Computed values

BaAlGaB₂O₇ (No. 146) (+2.4% strain along [11-20], no Poisson relaxation) was studied in rMGGAC, where its computed direct band gap equals 5.277 eV.
ZnTlAlSe3Te (P1) was studied in DFT-LDA, where its computed band gap equals 0.57 eV.
Within SevenNet-0 (machine-learned potential), lithium niobate-type TiFeO₃ is found to have a volume of 10.9 Å3/atom. Measurements on TiFeO3 (R-3) find a volume of 10.53 Å³/atom (diffraction).
Within MS2, InGaTe₅ (No. 82) (remark: doubtful: it includes the strain energy of another functional's geometry) is found to have a mixing energy relative to Ga₂Te₅ and In₂Te₅ in the I4/m structure of 4.921 meV/atom.